According to r2SCAN+rVV10, Na2PtH6 in Fm-3m has a shear modulus of 18.7 GPa and a Young's modulus of 45.8 GPa. At the r2SCAN+rVV10 level, Ba2Mg2SeS3 in C2/m shows a shear modulus of 23.3 GPa and a Young's modulus of 59.9 GPa. At the r2SCAN+rVV10 level, CdCN2 in R-3m shows a shear modulus of 21.1 GPa and a Young's modulus of 59.1 GPa. At the r2SCAN+rVV10 level, Na5PS4I2 in Amm2 shows a shear modulus of 4.1 GPa and a Young's modulus of 11.6 GPa. At the r2SCAN meta-GGA level, ThCo2B6 in Immm shows a shear modulus of 163.8 GPa and a Young's modulus of 401 GPa. At the r2SCAN meta-GGA level, (H3O)LiSO4 in R3 shows a shear modulus of 9.8 GPa and a Young's modulus of 26 GPa. According to r2SCAN+rVV10, Na4Al3BS8 in C2 has a shear modulus of 20.4 GPa and a Young's modulus of 53.5 GPa. According to r2SCAN meta-GGA, PbPdF4 in I4/mcm has a shear modulus of 18 GPa and a Young's modulus of 50 GPa. According to r2SCAN meta-GGA, SrCaH2Br2 in P4mm has a shear modulus of 17.2 GPa and a Young's modulus of 42.4 GPa. At the r2SCAN+rVV10 level, BaH(BH4) in F-43m shows a shear modulus of 10.9 GPa and a Young's modulus of 29.3 GPa. At the r2SCAN+rVV10 level, Ba2OI2 in Ibam shows a shear modulus of 11 GPa and a Young's modulus of 28 GPa. According to r2SCAN meta-GGA, trirutile-type Li2TiF6 has a shear modulus of 33 GPa and a Young's modulus of 83 GPa. At the r2SCAN meta-GGA level, orthorhombic MgSiN2 shows a shear modulus of 113.9 GPa and a Young's modulus of 284 GPa. Experiment gives it a shear modulus of 113 GPa (powder) and a Young's modulus of 281 GPa (powder). At the r2SCAN meta-GGA level, Li2BeO2 in Pbcn shows a shear modulus of 75 GPa and a Young's modulus of 183 GPa. At the r2SCAN+rVV10 level, RbOCN in Cm shows a shear modulus of 10.6 GPa and a Young's modulus of 26.9 GPa. According to r2SCAN meta-GGA, Na2PbSnF6 in R3 has a shear modulus of 8.4 GPa and a Young's modulus of 22.5 GPa.